Ge2Sn in Imma by r²SCAN -> atomic volume 26.8 Å³ per atom
BSe in P63/mmc by vdW-DF-cx -> atomic volume 16.1 Å³ per atom
GaSc3Si2TeZr in Cmcm by r2SCAN+rVV10 -> atomic volume 20.1 Å³ per atom
Ge3O8Pt in P-421m by GGA-PBEsol -> atomic volume 9.8 Å³ per atom
BeN4Si2Zn in Pc by r2SCAN+rVV10 -> atomic volume 9.2 Å³ per atom
AlBCu2O5 in P21/c by HSE -> atomic volume 9.2 Å³ per atom
(NO2)7Pd(NO)(PF6)8 in Pm by HSE06+D3 -> atomic volume 12.5 Å³ per atom
LiNbO3-type MgO3Ti in R3c by r²SCAN -> atomic volume 10.2 Å³ per atom [experiment: MgO3Ti (R-3): volume = 10.26 Å³/atom (diffraction)]
CsGaS2-mC64 by r²SCAN -> atomic volume 28.6 Å³ per atom
GeLa3Te2 in I4/mmm by r2SCAN+rVV10 -> atomic volume 32.9 Å³ per atom
GaPdTe4 in P2/m by r2SCAN+rVV10 -> atomic volume 25.4 Å³ per atom
BaPtSi in P213 by GGA-PBEsol -> atomic volume 24.1 Å³ per atom
AlC2NbSc2 in P63/mmc by revTPSS -> atomic volume 14.8 Å³ per atom
B8Ni7Pd2 in C2/m by r²SCAN -> atomic volume 8.8 Å³ per atom
AsO5Sb in Pnma by r2SCAN+rVV10 -> atomic volume 12.9 Å³ per atom [experiment: AsO5Sb (P212121): volume = 14.04 Å³/atom (diffraction)]
Nb3Zn in P4/nmm by r²SCAN -> atomic volume 17.2 Å³ per atom
Ge2Hf4N3 in P63/mmc by r²SCAN -> atomic volume 14.2 Å³ per atom
CuInGeSe4 in I-4 by r2SCAN+rVV10 -> atomic volume 25.1 Å³ per atom
Cu9Rb9S13W2 in P21 by r²SCAN -> atomic volume 30.6 Å³ per atom
AuInSe2 in R-3m by r²SCAN -> atomic volume 27.6 Å³ per atom
Ba2Cl2PRb in P63/mmc by r2SCAN+rVV10 -> atomic volume 35.1 Å³ per atom
CsHf4Ti2Si10Te2 in Pmm2 by r2SCAN+rVV10 -> atomic volume 18.4 Å³ per atom
Lu5Pt9Sn4Zn in I-4 by r²SCAN -> atomic volume 19.1 Å³ per atom
Ga2GeN4Zn in P-42m by r²SCAN -> atomic volume 11.3 Å³ per atom